* SnGeSi(1 0 0) slab in #44, 6.2 Å slab, dangling bonds saturated with H: PBEsol IP 4.60 eV
* B2NP in R3m, (11-20) surface, 5.8 Å film: PBEsol IP 5.40 eV
* ZnMgCl4 in #12, two-dimensional structure, 2 monolayers: HSE06@PBE IP 8.94 eV
* CdGeI6 in #149, two-dimensional structure, 1 ML: r2SCAN+D3(BJ) IP 6.35 eV
* stishovite (silica), (1 1 0) surface, 5.9 Å thick film: PBEsol IP 8.16 eV; vs lab value: SiO2 (amorphous): ionisation energy = 9.4 eV
* Si2CGe(11-20) slab in #160, 3.4 Å thick film: PBEsol IP 4.85 eV
* zinc-blende SnC in F-43m, (110) surface, 5.4 Å film, hydrogen-capped: HSE06@PBE IP 5.17 eV
* SnPbSeTe(11-20) slab in #160, 8.9 Å thick film: PBE0@PBE IP 5.25 eV
* GaP (gallium phosphide), (1 1 0) surface, 3.9 Å thick film: revPBE IP 5.57 eV; vs lab value: ionisation energy = 5.95 eV ((110) face)
* chalcopyrite MgSiN2 in I-42d, (110) surface, 8.2 Å film: LDA IP 5.46 eV
* Al2In3As5(1 0 0) slab in #44, 4.2 Å thick film: LDA IP 5.52 eV
* SnSi3(11-20) slab in #156, 4.0 Å slab, dangling bonds saturated with H: LAK IP 5.73 eV